Simulation summary

When hexagonal YGa2 intermetallic [P6/mmm] (uniaxially strained by +3% along [0001]) is calculated with LAK, the near-Fermi-level density of states (DOS, window half-width ≈ 0.2 eV) is 0.365 states/eV per atom, the average v_F is 6.960 10⁵ m/s, the strain energy is 4.278 meV per atom and the uniaxial stress (tension positive) is 3.135 GPa.
We ran PBE on cubic AgCu2In intermetallic [F-43m] and found that its ΔE_f is 0.07 eV atom⁻¹.
We ran AM05 on monoclinic Al1 C2 Nb4 Si1 [Pm] (20 GPa) and found that its near-Fermi-level density of states (DOS, window half-width ≈ 0.2 eV) is 0.365 states/eV per atom.
We ran MACE-MPA-0 (machine-learned potential) on hexagonal Hf4ZnPbC2 (hafnium zinc lead carbide) [P-6m2] and found that its softest optical mode frequency at q = 0 (negative if unstable) is 44.41 cm-1.
Experimentally, unstrained La1 N1 O2 Zr1 (Pnma) has a band gap of 2.8 eV. We ran optB88-vdW on orthorhombic La1 N1 O2 Zr1 [I212121] (using the LaTiNO2 cell parameters) and found that its computed energy gap is 2.42 eV.
When CrW3C2N2 [Fmm2] is calculated with SevenNet-0 (machine-learned potential), the ΔE_f is -0.09 eV atom⁻¹.
When trigonal BaMg2P2 (barium magnesium phosphide) [P-3m1] ((0001) biaxial strain, ε = +0.75%) is calculated with WC, the average volume per atom is 24.9 A^3/atom.
Experiment gives BaF2 (Fm-3m) a formation enthalpy of -1209 kJ/mol (fluorite). We ran PBE on frankdicksonite (BaF2) and found that its ΔE_f is -3.87 eV atom⁻¹.
We ran PBE+D3(BJ) on hexagonal InGaS2 (indium gallium sulfide) [P-6m2] ((0001) biaxial strain, ε = +0.75%) and found that its strain energy is 0.716 meV per atom and its half-trace of the in-plane stress tensor (compression negative) is 0.796 GPa.
We ran HSEsol on hexagonal RbFeCl3 (rubidium iron chloride) [P63/mmc] ((0001) biaxial strain, ε = -2%) and found that its computed energy gap is 2.89 eV.
We ran PET-OMat-S (machine-learned potential) on Ca2Y2CAs2 [P-6m2] (+1.5% shear strain between [0001] and [1-100]) and found that its strain energy is 0.467 meV per atom and its shearing stress is 0.389 GPa.
We ran GLLB-SC on RbYS2 [R-3m] and found that its electron effective mass is 0.62 m_e.
We ran PET-OMAD-S (machine-learned potential) on orthorhombic LaCuGa2 intermetallic [Cmmm] (9 GPa) (remark: doubtful: it relaxed to a cell whose proportions differ from the given one's by over 8%) and found that its average volume per atom is 17.7 A^3/atom.
In experiments on Ni0.75Pt0.25 (alloy), the saturation moment per atom is 0.44 μB. We ran optB88-vdW on monoclinic PtNi3 intermetallic [P2/m] and found that its net magnetization is 0.52 μB per atom.
We ran LDA on rhombohedral RuAl2B6 (ruthenium aluminum boride) [R-3m] and found that its near-Fermi-level density of states (DOS, window half-width ≈ 0.2 eV) is 0.443 states/eV per atom.
We ran PBE on rhombohedral ZrSn3S8 (zirconium tin sulfide) [R-3m] and found that its directionally averaged hole effective mass (harmonic mean) is 0.986 m_e, its modulus of rigidity (Hill average) is 22.56 GPa, its VRH-averaged elastic modulus E is 56.10 GPa, its C11 is 71.41 GPa and its C12 is 21.01 GPa.